Cs3NaS [Pm-3m] | mBJ | hole effective mass (harmonic mean over directions) 1.101 m0
Ag1 Ni3 [Pm-3m] | HSE06 (remark: doubtful: the run may have ended in a false, metastable or unconverged electronic or spin state) | c11 99.51 GPa | c12 231.0 GPa
beta′-molybdenum trioxide, (001) in-plane biaxial strain of -1% | DD-r2SCANH | calculated electronic band gap 3.02 eV [measured: unstrained MoO3 (orthorhombic alpha-MoO3, Pnma): band gap 3.2 eV]
Al1 As2 Ga2 P1 [I-4m2] | PET-OMat-S (machine-learned potential) | lowest zone-center optical phonon frequency (negative if imaginary) 78.76 cm-1 | isotropic average of the lattice thermal conductivity tensor at 300 K 33.69 W/m·K | phonon thermal conductivity κph in the plane normal to c at 300 K 37.94 W/m·K | directionally averaged lattice thermal conductivity at 300 K without isotope scattering 34.37 W/m·K
Bi1 Br6 Li2 Na1 [R-3] | PBEsol (remark: without LO-TO splitting) | maximum zone-center phonon frequency (no LO-TO splitting) 262 cm-1
Heusler MnPd2In, P = 5 GPa | TPSS | net magnetization 1.05 μ_B/atom
Na2 S4 Si1 Zn1 [I-4] | PET-OMAD-S (machine-learned potential) (remark: without LO-TO splitting) | maximum zone-center phonon frequency (no LO-TO splitting) 510 cm-1
lutetium tantalate [I4_1/a] | mTASK | calculated minimum direct band gap 5.825 eV